Computed values

formula & space group & system & functional & remark & result & measured \\
\hline
NpSbSe & P4/nmm & neutral N interstitial, 24-atom cell, from the pure elements & DFT-PBEsol & doubtful & formation energy 0.83 eV & - \\
SnGe$_2$C & P$\bar{6}$m2, no. 187 & neutral C interstitial, 32 atoms/cell & rVV10 & doubtful: the moment doesn't fit the electron count, so bands are partly filled on this k-mesh & net spin moment of the cell 0.750 μB; largest spin moment on one atom 0.201 μB & - \\
Ti$_3$WRu$_2$ & P4/mmm, no. 123 & (110)-oriented surface, 6.5 Å slab & DFT-PBEsol & - & work function 4.69 eV & - \\
Sr$_3$In$_4$Al$_2$ & C2/m, no. 12 & - & DFT-r2SCAN & - & lattice constant a 11.84 Å; lattice constant b 4.887 Å; lattice constant c 9.473 Å; density 4.913 g/cm³; mean distance to the nearest neighbour 2.991 Å; β of the conventional cell 106.9 ° & - \\
La3PAs2 & Immm & (010) surface, 12.1 Å film & DFT-r2SCAN & - & ionization energy 3.80 eV & - \\
ordered LaAu$_2$Ga$_{1.5}$Al$_{0.5}$ & C222, no. 21 & Au-site Ag (site 2 of 3), 1-in-12 replacement & DFT-PBEsol & - & density of states within about 0.4 eV of the Fermi level 0.512 states/eV per atom & - \\
alpha-MoO3 & Pnma & V substituting for Mo, 25% V & rVV10+SOC & doubtful: the moment doesn't fit the electron count, so bands are partly filled on this k-mesh & net spin moment of the cell 0.867 μB; largest spin moment on one atom 0.395 μB; largest orbital moment on one atom, in size 0.001 μB & - \\
SnSbSe$_3$ & R$\bar{3}$, no. 148 & - & EV93 & - & reflectance at 589 nm 39.36 %; refractive index at 589 nm 3.960; extinction coefficient at 589 nm 1.234; refractive index at 193 nm 1.477; extinction coefficient at 193 nm 2.009 & - \\
CuAsO$_4$ & I$\bar{4}$, no. 82 & neutral interstitial H, 24 atoms/cell & DFT-HSE06 & - & largest shift of a host atom 0.357 Å & - \\
ScCrO$_4$ & I4$_1$/amd, no. 141 & (110)-oriented surface, 9.5 Å slab & DFT-PBEsol & - & work function 5.20 eV & - \\
PdCuGa & I4mm, no. 107 & (100)-oriented surface, 7.7 Å slab & DFT-r2SCAN & - & density of states within about 0.2 eV of the Fermi level 0.473 states/eV per atom & - \\
Ti2Ta & P21/m & Hf substituting for Ti (site 1 of 8), 1 in 32 & SG4 & - & density of states within about 0.4 eV of the Fermi level 1.440 states/eV per atom & - \\
MgZrNi2 & Amm2 & - & r2SCAN+rVV10 & - & density of states within about 0.2 eV of the Fermi level 0.647 states/eV per atom; mean Fermi velocity 3.303 10⁵ m/s & - \\
Hf$_3$S$_2$SeTe$_3$ & P31m, no. 157 & two-dimensional (2D) nanosheet, 1 monolayer & rVV10 & - & formation energy -1.04 eV per atom & - \\
V$_3$Ni$_5$ & Pbam, no. 55 & vanadium-site Fe (next to 8 Ni and 4 V), 1-in-12 replacement & DFT-r2SCAN & doubtful: the average over energy may be far from the value at the Fermi level itself, and can even change the other way & density of states within about 0.4 eV of the Fermi level 0.946 states/eV per atom & - \\
KClF2 & R-3m & (11-20) surface, 10.8 Å film & PET-MAD-S 1.6+D3(BJ) (machine-learned potential) & - & surface energy 0.23 J/m² & - \\
A15 V$_3$Co & - & vanadium-site Ca, 1-in-24 replacement & DFT-HSE06 & - & density of states within about 0.4 eV of the Fermi level 0.477 states/eV per atom & - \\
Mg2Ni3As & P63/mmc & (10-10) surface, 4.3 Å film & HSEsol & - & density of states within about 0.2 eV of the Fermi level 0.524 states/eV per atom & - \\
V$_2$SiN$_2$S$_2$ & P$\bar{6}$m2, no. 187 & (11$\bar{2}$0)-oriented surface, 4.5 Å slab & PET-MAD-S 1.6 (machine-learned potential) & - & surface energy 1.70 J/m² & - \\
InAu$_2$Sb & Pmmn, no. 59 & In-site Pb, 25% Pb substitution & DFT-r2SCAN & - & density of states within about 0.4 eV of the Fermi level 0.379 states/eV per atom & - \\
Ag$_2$GeTe$_3$ & Imm2, no. 44 & (100)-oriented surface, 8.9 Å slab & MS0 & - & ionization energy 4.99 eV & - \\
KBa2BiO5 & Immm & P substituting for O (next to 1 Bi), 1 in 20 & DFT-r2SCAN & - & substitution energy 4.64 eV & - \\
Y$_4$Ni$_2$Ru$_2$Ga & Cm, no. 8 & - & DFT-HSE06 & - & density of states within about 0.4 eV of the Fermi level 0.502 states/eV per atom & - \\
Sc$_2$S$_3$ & Fddd, no. 70 & Sc-site Co (site 2 of 2), 1-in-16 replacement & B1WC & - & theoretical widest gap near the Fermi level 1.587 eV; theoretical gap between filled and empty levels 1.587 eV & undoped Sc2S3 (Fddd): band gap 2.53 eV (powder, diffuse reflection spectroscopy) \\